We ran DFT (r2SCAN) on tantalum niobium carbide (TaNbC2) (P-4m2, tetragonal) and found that its formation energy per atom is -0.2 eV per atom.
We ran PET-OMat-S (machine-learned potential) on yttrium sulfide fluoride (R-3m, rhombohedral) and found that its atomic volume is 20 Å³/atom. In the lab, YSF (P63/mmc) shows a volume of 19.75 Å³/atom (diffraction).
When scandium indium aluminum nitride (ScInAlN3) (P3m1, trigonal) is calculated with DFT-PBE, the theoretical minimum direct band gap is 2.220 eV.
We ran WC on tantalum titanium carbide (TaTi2C3) (P-3m1, trigonal) and found that its formation energy per atom is -0.9 eV per atom.